B20 RuGe (space group P213) (+2% uniaxial strain along [111]) was studied in GGA-PBEsol, where its atomic volume equals 14 Å3/atom. K2HgSiSe4 (space group No. 121) (+2.4% uniaxial strain along [001]) was studied in vdW-DF2, where its atomic volume equals 31 Å3/atom. Ag2ScGaSSe3 (space group No. 1) was studied in r2SCANh, where its atomic volume equals 25 Å3/atom. Within SevenNet-0 (machine-learned potential), Sc3Sb2Te (space group No. 164) is found to have an atomic volume of 26 Å3/atom. Zr2CrN (space group No. 166) was studied in PET-OMat-S (machine-learned potential), where its atomic volume equals 16 Å3/atom. K3Rh3Te5Se (space group No. 8) was studied in PET-OMat-S (machine-learned potential), where its atomic volume equals 28 Å3/atom. Sn2Ge2S3Se (space group Cm) was studied in PET-OMat-S (machine-learned potential), where its atomic volume equals 24 Å3/atom. irarsite (IrAsS) (space group P213) was studied in PET-OMat-S+D3(BJ) (machine-learned potential), where its atomic volume equals 16 Å3/atom. Zn3SSe2 (space group No. 119) (+1.6% biaxial strain in the (001) plane) was studied in r²SCAN, where its atomic volume equals 22 Å3/atom. As measured, unstrained CdIn2O4 (Fd-3m) has a volume of 13.75 Å³/atom (diffraction). Within GGA-PBEsol, spinel CdIn2O4 (space group Fd-3m) (-1% biaxial strain in the (110) plane) is found to have an atomic volume of 14 Å3/atom. Within GGA-PBEsol, NbAu5 (space group No. 10) is found to have an atomic volume of 17 Å3/atom. Fe4Al3Ge (space group No. 123) was studied in r²SCAN, where its atomic volume equals 12 Å3/atom. Co2GeS4 (space group No. 121) was studied in PET-OMat-S (machine-learned potential) (remark: doubtful: it relaxed to a cell whose proportions differ from the given one's by over 8%), where its atomic volume equals 19 Å3/atom. ZrTiZn (space group No. 107) was studied in PET-OMat-S (machine-learned potential), where its atomic volume equals 18 Å3/atom. BaPdSi2Ge (space group Fmm2) was studied in r²SCAN, where its atomic volume equals 21 Å3/atom. ZrIrNiSi2 (space group I-4m2) was studied in MS-PBEl, where its atomic volume equals 14 Å3/atom. KHS (space group P21/m) (+1.2% biaxial strain in the (001) plane) was studied in BEEF-vdW, where its atomic volume equals 25 Å3/atom. Within r²SCAN, MgPd4Zn2Ga (space group No. 123) is found to have an atomic volume of 14 Å3/atom. Within r²SCAN, Mg2Hf2Ti (space group No. 139) is found to have an atomic volume of 21 Å3/atom. Within GGA-PBEsol, BiMoN3 (space group Pmc21) is found to have an atomic volume of 14 Å3/atom. La3LuO6 (space group No. 156) was studied in MACE-MPA-0 (machine-learned potential), where its atomic volume equals 16 Å3/atom. Within PBEsol+D3(BJ), Cd3HgTe4 (space group No. 160) is found to have an atomic volume of 33 Å3/atom. Pb3ZnSn2Te6 (space group No. 38) was studied in GGA-PBEsol, where its atomic volume equals 31 Å3/atom. Experiment gives TiGe2 (Fddd) a volume of 15.97 Å³/atom (diffraction). TiGe2 (titanium digermanide) (space group No. 180) was studied in PET-MAD-S 1.6 (machine-learned potential), where its atomic volume equals 16 Å3/atom. SeP2O6F2 (space group P-3) was studied in rVV10, where its atomic volume equals 13 Å3/atom. Within HISS, LaPdIn2Si (space group No. 44) is found to have an atomic volume of 22 Å3/atom. Ga4NP2Sb (space group No. 156) (-1% uniaxial strain along [1-100]) was studied in GGA-PBEsol, where its atomic volume equals 20 Å3/atom. MgLa2ZrO6 (space group No. 148) was studied in GGA-PBEsol, where its atomic volume equals 13 Å3/atom. Within r²SCAN, Lu2PtO2 (space group No. 139) is found to have an atomic volume of 16 Å3/atom. Within HSE06, Sr2Ir2InSi (space group No. 99) is found to have an atomic volume of 24 Å3/atom. Measurements on LiBiF4 (I41/a) find a volume of 13.25 Å³/atom (diffraction). LiBiF4 (space group I41/amd) was studied in HSE06, where its atomic volume equals 13 Å3/atom. Ag3Pd (space group No. 221) was studied in HSE06, where its atomic volume equals 17 Å3/atom.